Formula  Space group  System  Functional  Remark  Result  observed
ordered Mg0.5Zn0.5SiN2  No. 7  -  PBEsol  -  mean atomic volume 10 Å3/atom  -
ordered Mg0.25Zn0.75O  No. 221  neutral F interstitial defect, calculated in a cell of 32 atoms  PBE  -  net μ_spin per cell 1 Bohr magnetons; max. atomic spin moment m_s 0.433 Bohr magnetons  -
InAs  -  (110) film, about 11 Å thick  LDA  -  EA 4.5 eV  -
HfCr2  No. 194  (10-10)-oriented surface, 4.3 Å slab  r2SCAN  -  mean density of states in a window of roughly ±0.2 eV centred on E_F 1.255 states/eV per atom  -
α-Al2O3  No. 167  -  LDA  -  E_f -3.5 eV/atom  formation enthalpy = -1669.8 kJ/mol (α, 298 K)
ordered W0.5Mo0.5Se0.25Te1.75  No. 6  neutral missing W atom (next to 1 Se, 5 Te and 2 W), calculated in a cell of 24 atoms  rVV10  -  mean density of states in a window of roughly ±0.4 eV centred on E_F 0.477 states/eV per atom  -
orthorhombic tridymite (SiO2)  No. 20  (110)-oriented surface, 4.4 Å slab  LDA  doubtful: it includes the strain energy of another functional's geometry  surface energy 0.7 J m-2  SiO2 (phase not stated): mean surface energy = 0.287 J/m² (surface free energy in vacuo)
MgO  Fm-3m  -  PBEsol+D3(BJ)  -  mean atomic volume 9 Å3/atom  volume = 9.33 Å³/atom (298 K, diffraction)
ordered InSe0.5S0.5  No. 156  2D sheet, 1-layer-thick film  PBE+D3(BJ)  doubtful  EA 4.5 eV  -
ordered In0.5Ga0.5S  No. 160  2D sheet, N = 3 layers  HSE06@PBE  doubtful  valence band maximum below the vacuum level 6.8 eV  -
ordered Pb2ZnSe0.5Te2.5  No. 6  substitutional P on the Te site (site 4 of 5), P doping level: 10%  PBE  doubtful  net μ_spin per cell 0.978 Bohr magnetons  -
ordered In0.5Ga0.5Sb0.5As0.5  No. 160  (11-20)-oriented surface, 8.6 Å slab  vdW-DF2  -  EA 4.0 eV  -
Mg3CdH6F2  Amm2  -  SevenNet-0 (machine-learned potential)  -  mean atomic volume 11 Å3/atom  -
ordered CsPbI2.5Br0.5  No. 139  -  PBE  -  hole effective mass m_h* harmonically averaged over directions 0.160 mₑ; Voigt–Reuss–Hill shear modulus 6.81 GPa; Hill Young's modulus E_H 17.80 GPa; highest zone-center phonon frequency of the computed cell 126.1 cm-1; polycrystalline Poisson's ratio ν (Hill average) 0.306; speed of sound (longitudinal, polycrystalline) 2.312 km s⁻¹  -
CoPdGe  P4/nmm  (100) surface, 7.1 Å film  optB88-vdW  doubtful: it includes the strain energy of another functional's geometry  surface energy 1.7 J m-2  -
MnBi  -  thin (10-10)-oriented layer, approximately 11 Å thick, with P on the outermost Bi sites  PBEsol  -  computed electronic band gap 0.0 eV  -
MoTaS4  P-6m2  -  rev-vdW-DF2  -  mean density of states in a window of roughly ±0.4 eV centred on E_F 0.335 states/eV per atom  -
ordered Cs0.5K0.5Br  No. 164  (11-20)-oriented surface, 7.1 Å slab  vdW-DF2  doubtful: it includes the strain energy of another functional's geometry  surface energy 0.3 J m-2  -
hexagonal close-packed Lu  -  (11-20)-oriented surface, 5.3 Å slab  PBE  -  mean nearest-neighbour (NN) spacing 3.288 angstrom; vertical distance between the film's topmost and bottommost nuclei 3.330 angstrom; shortest interatomic distance 3.288 angstrom  -
monoclinic Cu2GeS3  -  (010)-oriented surface, 11.2 Å slab  PBEsol  -  EA 4.6 eV  -
ordered Hf0.5Ti0.5VO4  No. 8  -  r2SCAN  -  mean atomic volume 12 Å3/atom  -
ScCrC2  No. 194  (11-20)-oriented surface, 8.1 Å slab  MACE-MPA-0 (machine-learned potential)  -  surface energy 2.4 J m-2  -
NbWSSe3  No. 156  substitutional As on the Se site (site 1 of 3), 1 of 12 replaced  PBE+D3(BJ)  -  substitution energy 1.7 eV  -
WSSe  P-3m1  -  optB88-vdW  doubtful: it includes the strain energy of another functional's geometry  E_f -0.8 eV/atom  -
Ta2PdS6  No. 12  2D sheet, 1-layer-thick film  rev-vdW-DF2  -  mean nearest-neighbour (NN) spacing 2.410 angstrom; distance between the outermost atomic planes 3.677 angstrom; lattice parameter a 3.260 angstrom; b-axis length 18.17 angstrom  -
CdCl2-type CoCl2  -  2D sheet, N = 4 layers  PBEsol0  -  max. atomic spin moment m_s 2.681 Bohr magnetons  -
MoSeTe  P-3m1  sheet, 2 layers  PET-OMat-S+D3(BJ) (machine-learned potential)  -  cleaving energy 0.5 J m-2  -
ordered Ta0.5Nb0.5C  No. 164  (10-10)-oriented surface, 16.2 Å slab  LDA  doubtful: it includes the strain energy of another functional's geometry  surface energy 2.4 J m-2  -
rutile TiO2  No. 136  (001)-oriented surface, 7.3 Å slab  PBE  -  EA 4.1 eV  TiO2 (rutile, P42/mnm): electron affinity = 4 eV (single crystal, derived from Au barrier height, assuming effective mass 9 m0, Au Schottky barrier)
ordered Hf0.5Zr0.5Cl4  No. 3  -  PBE+D3(BJ)  -  Voigt–Reuss–Hill shear modulus 6.15 GPa; Hill Young's modulus E_H 15.52 GPa; highest zone-center phonon frequency of the computed cell 391.4 cm-1; energy relative to the composition-weighted average of HfCl4 and ZrCl4 in their P2/c forms -0.085 meV per atom  -
ordered Sb2Te2.5Se0.5  No. 8  (010)-oriented surface, 8.5 Å slab  LDA  -  computed lowest direct bandgap 0.813 eV  -
PdPb2  No. 140  -  PBEsol  -  lattice parameter a 6.870 angstrom; lattice parameter c 5.814 angstrom; mass density 12.61 g/cc; mean nearest-neighbour (NN) spacing 2.939 angstrom; shortest interatomic distance 2.907 angstrom  a = 6.859, c = 5.838 Å